Task: estimate the r2SCAN result for the Pt2Al3Si(101) surface (P4/nmm).
Answer: electron work function 4.44 eV

Task: estimate the r2SCAN result for Mn2SnGe (P1).
Answer: crystal density 7.05 g/cm³, energy relative to the most stable decomposition products 54 meV atom⁻¹, cohesive energy of the solid 3.48 eV atom⁻¹ and electronic DOS g(E_F) 0.47 per eV per atom

Q: What does r²SCAN+rVV10 give for La2LuB3N6 (P-1)?
A: The E_f is -1.62 eV atom⁻¹.

Task: estimate the r2SCAN result for RbCeHgO3 (Pmmn).
Answer: E_f -2.28 eV atom⁻¹

Q: What does r2SCAN give for NaLaReTcO6 (R3)?
A: The crystal density is 7.51 g/cm³ and the cohesive energy of the solid is 5.83 eV atom⁻¹.

Q: What does HSE06 give for ZrO2 (C2/c)?
A: The computed smallest valence-to-conduction band separation at the same k-point is 5.77 eV and the computed E_g^SOC is 5.77 eV.
When ZrO2 (P21/c) is measured, the band gap is 5.5 eV. When ZrO2 (monoclinic, P21/c) is measured, the smallest direct gap is 5.3 eV (electron energy loss spectroscopy).

Task: estimate the r2SCAN result for Ba3InGaP4 (P212121) (NM calculation).
Answer: E_f -1.01 eV atom⁻¹

Task: estimate the r²SCAN+rVV10 result for the Tl3In2O5(OH)5(001) surface (Pmn21).
Answer: surface energy σ 1.04 J m-2

Task: estimate the r²SCAN+U result for MgW2O6 (Pmn21).
Answer: maximum atomic magnetic moment μ_max 0.40 μB and saturation magnetization 0.00 T

Task: estimate the r²SCAN+rVV10 result for RuIrTaSe6 (P-1).
Answer: magnetic moment per atom 0.00 Bohr magnetons per atom

Q: What does r²SCAN+U give for BaNiTiO4 (Fmm2)?
A: The crystal density is 5.99 g/cm³ and the energy relative to the most stable decomposition products is 33 meV atom⁻¹.

Task: estimate the r2SCAN result for Al2WN4 (Pc).
Answer: crystal density 5.36 g/cm³, energy relative to the most stable decomposition products 155 meV atom⁻¹ and cohesive energy of the solid 5.88 eV atom⁻¹